Computed values

Within QSGW, orthorhombic titanium orthosilicate [Cmmm] is found to have a calculated min. direct gap of 3.961 eV. Within DFT-HSE06, orthorhombic Cd4Zn4Se7Te [Pmm2] (+1.5% shear, axes [001] and [100]) is found to have a calculated min. direct gap of 1.600 eV, an E_strain of 0.544 meV per atom and a tangential stress of 0.433 GPa. Within GW (G0W0@HSE06), orthorhombic Mg5OSe4 [Immm] is found to have a calculated min. direct gap of 3.037 eV. trigonal RbNaPb2Sb2 [P3m1] was studied in sX-LDA, where its calculated min. direct gap equals 0.608 eV. C14H12F12I2N2 [P-1] was studied in HSE06+D3(BJ), where its calculated min. direct gap equals 5.325 eV. monoclinic gold(III) chloride [P2_1/c] (under 4 GPa) was studied in TASK, where its calculated min. direct gap equals 1.613 eV. tetragonal potassium hexafluoroaluminate [I4/mmm] was studied in DFT-HSE06, where its calculated min. direct gap equals 7.649 eV. Within PBE0, monoclinic AgAuSnO2 [C2/c] is found to have a calculated min. direct gap of 2.459 eV. monoclinic Sn4Ge4SeSTe6 [Pm] (biaxially strained by +1% in the (001) plane) was studied in DFT-HSE06, where its calculated min. direct gap equals 0.671 eV, its E_strain equals 1.313 meV per atom and its mean in-plane normal stress in the tension-positive convention equals 0.755 GPa. triclinic KPH [P1] was studied in evGW0@r2SCAN, where its calculated min. direct gap equals 4.066 eV. trigonal B4P3As [P3m1] (+2.4% shear, axes [11-20] and [1-100]) was studied in PBEsol+D3(BJ), where its calculated min. direct gap equals 2.251 eV. rhombohedral cesium iodate [R3m] (biaxially strained by -2.4% in the (0001) plane) was studied in PBEsol+D3(BJ), where its calculated min. direct gap equals 2.162 eV. Experimentally, unstrained CsIO3 (R3m) has a band gap of 4.2 eV (powder). Pb2YNbO6 [C2/m] (+0.8% biaxial strain in the (001) plane) was studied in DFT-HSE06, where its calculated min. direct gap equals 3.275 eV, its E_strain equals 1.086 meV per atom and its mean in-plane normal stress in the tension-positive convention equals 1.637 GPa. Within DD-r2SCANH, SrNb2O6 [P-31m] (-1.6% biaxial strain in the (0001) plane) is found to have a calculated min. direct gap of 6.373 eV. In experiments on unstrained SrNb2O6 (P21/c), the band gap is 4.18 eV (powder, UV-vis diffuse reflectance absorption edge). monoclinic MgCu2SiSSe3 [Cm] (biaxially strained by +0.8% in the (001) plane) was studied in DD-r2SCANH, where its calculated min. direct gap equals 2.441 eV. AlB2N3 [P-6m2] was studied in DFT (LDA) (remark: doubtful: the gap is so narrow that the bands may be crossed or inverted), where its calculated min. direct gap equals 0.061 eV.